formula & space group & case & theory & bulk modulus [GPa] & observed \\
\hline
rocksalt ScN & Fm-3m & spin polarization neglected & r²SCAN & 213 & ScN (Fm-3m): bulk modulus = 221 GPa (powder, synchrotron XRD in a diamond anvil cell to 53.9 GPa) \\
gallium zirconium sulfide GaZr3S3 & P2_1/m & - & r²SCAN & 79 & - \\
Zr3Ge2 & P4/mbm & - & r²SCAN & 130 & - \\
ZrGeO4 & F-43m & - & r²SCAN & 99 & ZrGeO4 (I41/a): bulk modulus = 238 GPa (high-pressure angle-dispersive powder X-ray diffraction) \\
PbTeO3 & P2_1/m & - & r2SCAN+rVV10 & 42 & - \\
Li3SbS4 & Pmn21 & - & r2SCAN+rVV10 & 32 & - \\
orthorhombic Ca2Ge & - & - & r2SCAN+rVV10 & 39 & - \\
L21 Zr2TiAl & - & - & r²SCAN & 104 & - \\